PBE0@PBE gives a SiGe(001) slab [C2/m] (10.2 Å slab, dangling bonds saturated with H) an electron affinity of 3.0 eV.
PBE predicts that a (110) surface slab of CsI (cesium iodide) (approximately 11 Å thick) has an electron affinity of 1.7 eV.
PBE predicts that a LiNbO3-type zinc metatitanate(11-20) slab [R3c] (d_slab = 10.3 Å) has an electron affinity of 4.7 eV.
r2SCAN predicts that a Ga3AsSb2(110) slab [Cmc21] (d_slab = 8.3 Å) has an electron affinity of 3.7 eV.
PBEsol+D3(BJ) predicts that a sheet of CaH2O2 [P-3m1] (2 layers) has an electron affinity of 1.0 eV.
WC gives a NbTaMgO6(101) slab [P-421m] (d_slab = 8.4 Å) an electron affinity of 4.7 eV.
HSE06@PBE predicts that the (001) surface of NaH [Fm-3m] (12.0 Å film) has an electron affinity of 0.8 eV.
r2SCAN predicts that a HgCdSeTe(11-20) slab [P3m1] (d_slab = 11.4 Å) has an electron affinity of 4.3 eV.
PBE+D3 gives a LiNbO3-type zinc metagermanate(11-20) slab [R3c] (d_slab = 10.2 Å) an electron affinity of 5.9 eV.
HSE06 predicts that the (100) surface of Bi2Se3 [Pnma] (11.6 Å film) has an electron affinity of 4.1 eV.
PBEsol predicts that a Ga2InAs3(010) slab [Imm2] (d_slab = 18.7 Å) has an electron affinity of 4.3 eV.
HSE06@PBE gives a two-dimensional crystal of ZnSn3O4 [Pmm2] (3 layers thick) (remark: doubtful) an electron affinity of 2.8 eV.
HSE06@PBE gives a HgCs2O2(110) slab [I4/mmm] (d_slab = 9.6 Å) an electron affinity of 1.3 eV.
PBE+D3(BJ) predicts that a two-dimensional crystal of 2H epsilon-gallium(II) selenide (4 layers thick) has an electron affinity of 4.1 eV. As measured, GaSe (phase not stated) has an electron affinity of 3.35 eV.
r2SCAN+rVV10 predicts that a sheet of ZnPS3 [C2/m] (2 layers) has an electron affinity of 3.6 eV.
r2SCAN gives a Ga5N2P2As(11-20) slab [R3m] (d_slab = 5.4 Å) an electron affinity of 4.4 eV.
PBE predicts that a wurtzite zinc(II) oxide(10-10) slab [P63mc] (d_slab = 5.7 Å) has an electron affinity of 4.5 eV. When it is measured, the electron affinity is 4.6 eV (single crystal, (10-10) face, sputtered and annealed, extrapolated to time zero after annealing, ARUPS).
HSE06 gives a two-dimensional crystal of PtS2 (platinum(IV) sulfide) [P-3m1] (4 layers thick) an electron affinity of 4.8 eV.
HSE06 predicts that a ZnMgO2(11-20) slab [P3m1] (d_slab = 9.8 Å) has an electron affinity of 3.0 eV.
PBE predicts that a BiSb3SeTe5(010) slab [Cm] (d_slab = 8.5 Å) has an electron affinity of 4.1 eV.
SCAN predicts that the (11-20) surface of Ga2Al3As5 [Cm] (4.0 Å film) has an electron affinity of 3.7 eV.
PBEsol gives an alpha-tin(111) slab (11.3 Å slab, dangling bonds saturated with H) an electron affinity of 4.5 eV.
optB88-vdW gives a two-dimensional crystal of monoclinic gallium(II) telluride [C2/m] (1 monolayer) an electron affinity of 3.4 eV.
PBEsol gives a Li2SbNbO6(010) slab [Amm2] (d_slab = 6.6 Å) an electron affinity of 5.5 eV.
PBE predicts that a Ge2Si(100) slab [I-4m2] (8.0 Å slab, dangling bonds saturated with H) has an electron affinity of 3.3 eV.
revTPSS predicts that the (110) surface of Cs2TiCl4Br2 [Imm2] (18.0 Å film) has an electron affinity of 4.3 eV.
HSE06@PBE predicts that the (11-20) surface of Al2AsSb [R3m] (10.6 Å film) has an electron affinity of 4.2 eV.
LDA gives the (010) surface of Ga2InP2As [Imm2] (18.0 Å film) an electron affinity of 4.6 eV.
r2SCAN gives a two-dimensional crystal of α-germanium monoselenide (4 layers thick) an electron affinity of 3.7 eV. Measurements on GeSe (Pnma) find an electron affinity of 4.27 eV (ionisation energy less the band gap).
PBEsol gives a sheet of InAlSSe (remark: doubtful) an electron affinity of 3.6 eV.
LAK gives the (100) surface of LaCuOSe [P4/nmm] (8.0 Å film) an electron affinity of 2.0 eV.
LDA gives a SC16 gallium(III) arsenide(110) slab (d_slab = 7.3 Å) (remark: doubtful: the cells may differ in a second way, such as a distortion that only some of them made, so their differences needn't come from the stated change) an electron affinity of 4.5 eV. When GaAs (F-43m) is measured, the electron affinity is 4.07 eV (single crystal, (110) face, photoelectric threshold minus gap).